[PBE] SnSeS [Imma, no. 74], V_S^0, 24-atom supercell, elemental reference states: ΔEf = 1.1 eV
[LDA] Bi3SbTe6 [Pm, no. 6] (remark: doubtful: it includes the strain energy of another functional's geometry): formation enthalpy = -0.2 eV/atom
[r2SCAN] MgGe5O6, sheet (remark: doubtful): IP = 5.7 eV
[r2SCAN+rVV10] Mo2Se3Te [P3m1], In substituting for Mo (next to 3 Se and 3 Te), 1 in 8 (remark: doubtful: the moment doesn't fit the electron count, so bands are partly filled on this k-mesh): total spin moment per cell = 0.873 μ_B, largest local spin magnetic moment μ_spin = 0.272 μ_B
[PBEsol] β-Si3N4 [P63/m, no. 176], V_Si^0, 28-atom supercell (remark: doubtful: the moment doesn't fit the electron count, so bands are partly filled on this k-mesh): total spin moment per cell = 3.473 μ_B, largest local spin magnetic moment μ_spin = 0.653 μ_B
[RPBE+D3] natrite (Na2CO3) (remark: doubtful: it includes the strain energy of another functional's geometry): formation enthalpy = -1.8 eV/atom; vs lab value: formation enthalpy = -1131 kJ/mol, or -1.954 eV/atom (298 K)
[PBE] TiZrBa2O6 [P4/mmm, no. 123]: formation enthalpy = -3.2 eV/atom
[optB88-vdW] AlGaBAs3 [P3m1, no. 156], V_Ga^0, 24-atom supercell (remark: doubtful: the moment doesn't fit the electron count, so bands are partly filled on this k-mesh): total spin moment per cell = 0.805 μ_B, largest local spin magnetic moment μ_spin = 0.224 μ_B
[PBEsol] hexagonal BiNa3 [P63/mmc, no. 194], (0001) facet, 14.4 Å thin film: surface formation energy = 0.3 J m-2
[HSE06@PBE] Bi2Te3 [R-3m, no. 166], sheet, 1-layer: CBM depth below vacuum = 4.1 eV; vs lab value: Bi2Te3 (R-3m): electron affinity = 5.2 eV
[PBE] GeSi3C3Sn [P3m1, no. 156]: density of states N(E) averaged over approximately EF ± 0.4 eV = 0.135 states/eV per atom
[PBE+D3] CdGeAs2 [Amm2], In substituting for Ge (site 2 of 2), 1 in 8: density of states N(E) averaged over approximately EF ± 0.4 eV = 0.296 states/eV per atom
[LDA] W2Ti [P-3m1, no. 164], (0001) facet, 13.7 Å thin film (remark: doubtful: it includes the strain energy of another functional's geometry): surface formation energy = 4.2 J m-2
[PBEsol] Mo3WN4 [P-6m2, no. 187]: density of states N(E) averaged over approximately EF ± 0.4 eV = 0.409 states/eV per atom
[r2SCAN] tetragonal PbO, sheet, 3L: computed minimum direct band gap = 2.467 eV; vs lab value: bulk PbO (P4/nmm): smallest direct gap = 2.84 eV (300 K, optical absorption)
[PW91] Mo4Ta [Fmmm, no. 69], (0 1 0) facet, 6.8 Å thin film: density of states N(E) averaged over approximately EF ± 0.2 eV = 0.968 states/eV per atom
[LDA] ThOSe [P4/nmm], (100) surface, 6.0 Å film: IP = 5.0 eV
[HSE06] BaSrTi2O6 [Cm]: computed electronic band gap = 3.7 eV; vs lab value: BaSrTi2O6 (alloy, Pm-3m): band gap = 3.46 eV (film, optical absorption edge)
[PBEsol] GaIn5P3Sb3 [Pm, no. 6]: theoretical density = 5.292 g/cc, average nearest-neighbour interatomic distance = 2.587 Å, a-axis lattice constant = 7.536 Å, lattice parameter b = 4.314 Å, cell parameter along the c axis = 10.64 Å, angle between the a and c axes of the conventional cell = 90.14 °
[PW91] epsilon-FeSi-type NiSi, (0 0 1) facet, 4.5 Å thin film: surface formation energy = 1.1 J m-2
[LDA] Mg2SnSiN4 [Pm] (remark: doubtful: it includes the strain energy of another functional's geometry): formation energy referenced to the P3m1 phases of MgSiN2 and MgSnN2 = -4.301 meV per atom
[r2SCAN] CdPbSSe [P3m1, no. 156], (11-20) facet, 6.1 Å thin film: average nearest-neighbour interatomic distance = 2.610 Å, film thickness t from the outermost nuclear positions = 4.225 Å, minimum distance between any two atoms = 2.476 Å
[PBE0@PBE] AlIn2PAs2 [Cm, no. 8]: computed electronic band gap = 2.1 eV
[HSEsol] Ge3Si3N8 [P-6, no. 174], C_N (next to 2 Ge and 1 Si), substituted fraction x = 1/16: computed width of the largest electronic gap close to EF = 2.067 eV, computed energy separation between the highest filled and lowest empty states = 1.933 eV, total spin moment per cell = 1 μ_B, largest local spin magnetic moment μ_spin = 0.400 μ_B
[HSE06] SnO2 [P3221], (0001) surface, 8.3 Å film: CBM depth below vacuum = 5.1 eV; vs lab value: SnO2 (P42/mnm): electron affinity = 4.3 eV
[PBE+D3(BJ)] In2GaAlO6 [P-6m2]: computed width of the largest electronic gap close to EF = 1.900 eV, computed energy separation between the highest filled and lowest empty states = 1.900 eV
[r2SCAN] ScAl [R-3m], Zn substituting for Al, under +4.5% of biaxial strain in the (111) plane, 1 in 16: density of states N(E) averaged over approximately EF ± 0.4 eV = 0.521 states/eV per atom
[PET-OMAD-S (machine-learned potential)] TaNbC2 [C2/m]: volume per atom = 11 A^3/atom
[r2SCAN] Ga2SrH2 [P-3m1, no. 164]: a-axis lattice constant = 4.378 Å, cell parameter along the c axis = 4.726 Å; vs lab value: a = 4.393, c = 4.699 Å (diffraction)
[PBEsol] L11 CuNi, (10-10) facet, 5.0 Å thin film: average nearest-neighbour interatomic distance = 2.406 Å, film thickness t from the outermost nuclear positions = 4.202 Å, minimum distance between any two atoms = 2.357 Å
[revPBE] GeSi2N4 [P21/m, no. 11] (remark: doubtful: it includes the strain energy of another functional's geometry): formation enthalpy = -0.6 eV/atom
[PBE] WTaN2 [P-6m2, no. 187], (11-20) facet, 4.4 Å thin film: average nearest-neighbour interatomic distance = 2.108 Å, film thickness t from the outermost nuclear positions = 2.773 Å, minimum distance between any two atoms = 2.069 Å